optB86b-vdW gives trigonal V3Mo5N8 [P-3m1] a DOS within ~0.4 eV of EF of 0.493 states/eV per atom.
Measurements on Fe3Si (Fm-3m) find an ordered moment of 2.4 μB (for Fe). r²SCAN-L predicts that D03 triiron silicide has a DOS within ~0.4 eV of EF of 0.817 states/eV per atom, a spin polarization around the Fermi energy of -14.02 % and a largest atomic spin magnetic moment of 2.529 μ_B.
r2SCAN predicts that orthorhombic MnFePd2Ni4 [Pmm2] has a DOS within ~0.4 eV of EF of 0.535 states/eV per atom, a spin polarization around the Fermi energy of -48.29 % and a largest atomic spin magnetic moment of 3.788 μ_B.
r²SCAN+SOC gives the neutral calcium self-interstitial in tetragonal Ba2CaAu [P4/mmm] (32-atom host supercell) a DOS within ~0.4 eV of EF of 0.977 states/eV per atom.
r2SCAN predicts that CaCu2Zn3 [P6/mmm] has a DOS within ~0.4 eV of EF of 0.417 states/eV per atom.
HSE06+D3(BJ) predicts that a neutral niobium vacancy defect (4-fold site) in triclinic Nb2W2S7Te [P1] (24-atom host supercell) has a DOS within ~0.4 eV of EF of 0.270 states/eV per atom.
HSE03 predicts that orthorhombic Mg3Pd3Ga2 [Cmcm] has a DOS within ~0.4 eV of EF of 0.307 states/eV per atom.
r2SCAN predicts that a cadmium-for-silver substitution (next to 8 Ag and 4 Cu) in trigonal Ag5Cu4 [P31m] (with 20% cadmium) has a DOS within ~0.4 eV of EF of 0.271 states/eV per atom.
PBEsol predicts that a neutral hafnium vacancy defect in cubic HfPtCuIn [F-43m] (32-atom host supercell) has a DOS within ~0.4 eV of EF of 0.430 states/eV per atom.
r2SCAN predicts that CaNi4Si2 [I4/mcm] has a DOS within ~0.4 eV of EF of 0.574 states/eV per atom.
r2SCAN predicts that a zinc-for-copper substitution in tetragonal CuHfP2 [P4/nmm] (substituted fraction x = 1/8) has a DOS within ~0.4 eV of EF of 0.272 states/eV per atom.
PBEsol gives a neutral Fe-on-Ti antisite in Ti2FeRh5B2 [P4/mbm] (40-atom cell) a DOS within ~0.4 eV of EF of 0.749 states/eV per atom, a spin polarization around the Fermi energy of -35.04 %, a net spin magnetisation per cell of 19.28 μ_B and a largest atomic spin magnetic moment of 3.109 μ_B.
PBEsol gives a sodium-for-calcium substitution in tetragonal Ca2Pd3AuAl4 [P-4m2] (substituted fraction x = 1/8) a DOS within ~0.4 eV of EF of 0.477 states/eV per atom.
r2SCAN predicts that Pd9In2Sb [P4/mmm] has a DOS within ~0.4 eV of EF of 0.568 states/eV per atom.
r2SCAN predicts that orthorhombic ordered Sn0.5Ge2.5C [Pmm2] (remark: doubtful) has a DOS within ~0.4 eV of EF of 0.251 states/eV per atom.
TASK gives Ti2HfCN2 [P-3m1] a DOS within ~0.4 eV of EF of 0.313 states/eV per atom.
r2SCAN gives a neutral aluminum vacancy defect (next to 13 Cu and 1 Ru) in trigonal RuCu8Al3 [P3m1] (48-atom host supercell) a DOS within ~0.4 eV of EF of 0.335 states/eV per atom.
r2SCAN gives orthorhombic Ta4NbWP6 [Imm2] a DOS within ~0.4 eV of EF of 0.227 states/eV per atom.
HSE06 predicts that a neutral calcium vacancy defect in tetragonal CaCuAl [I4/mmm] (30-atom host supercell) has a DOS within ~0.4 eV of EF of 0.332 states/eV per atom.
LDA gives a neutral cobalt-on-zinc antisite (next to 8 Ti and 6 Zn) in tetragonal Ti4CoZn3 [P4/mmm] (32-atom host supercell) (remark: doubtful) a DOS within ~0.4 eV of EF of 1.008 states/eV per atom and a spin polarization around the Fermi energy of 3.02 %.
HSE06 gives the neutral nitrogen interstitial in tetragonal NbCuAl2 [P4/mmm] (32-atom host supercell) a DOS within ~0.4 eV of EF of 0.223 states/eV per atom.
r2SCAN predicts that a neutral nickel vacancy defect (next to 1 Hf, 12 Ni and 1 P) in monoclinic HfNi11P [C2/m] (26-atom host supercell) has a DOS within ~0.4 eV of EF of 1.291 states/eV per atom.
r2SCAN gives a boron-for-carbon substitution (next to 3 Nb and 3 W) in trigonal Ta3Nb3W2C4 [P3m1] (substituted fraction x = 1/16) a DOS within ~0.4 eV of EF of 0.357 states/eV per atom.
PBEsol gives Se substituting for Al in NiAs-type AlP [P63/mmc] (1 in 18) a DOS within ~0.4 eV of EF of 0.125 states/eV per atom.
r2SCAN predicts that a chlorine-for-oxygen substitution (3-fold site) in rhombohedral BaV3O8 [R-3] (substituted fraction x = 1/24) has a DOS within ~0.4 eV of EF of 0.168 states/eV per atom, a spin polarization around the Fermi energy of 96.86 %, a net spin magnetisation per cell of 4 μ_B and a largest atomic spin magnetic moment of 1.428 μ_B.
TM gives tetragonal LaPtBN [P4/nmm] a DOS within ~0.4 eV of EF of 0.311 states/eV per atom.
PBEsol predicts that a neutral zirconium vacancy defect in tetragonal ZrPt6Cu [P4/mmm] (32-atom host supercell) has a DOS within ~0.4 eV of EF of 0.859 states/eV per atom.
optB88-vdW gives a hafnium-for-scandium substitution in rhombohedral MgLaSc2Pd4 [R-3m] (substituted fraction x = 1/8) a DOS within ~0.4 eV of EF of 0.653 states/eV per atom.
HSE06 predicts that NbIr3 [Pm-3m] has a DOS within ~0.4 eV of EF of 0.251 states/eV per atom.
HSE06 predicts that a neutral tantalum-on-molybdenum antisite (site 2 of 4) in tetragonal TaMo3 [P4/mmm] (32-atom host supercell) has a DOS within ~0.4 eV of EF of 0.391 states/eV per atom.
LDA predicts that triclinic Rh4Co6NiRu [P-1] has a DOS within ~0.4 eV of EF of 1.506 states/eV per atom, a spin polarization around the Fermi energy of -9.46 % and a largest atomic spin magnetic moment of 1.526 μ_B.
AM05 gives cubic LaYOs4 [F-43m] a DOS within ~0.4 eV of EF of 1.128 states/eV per atom.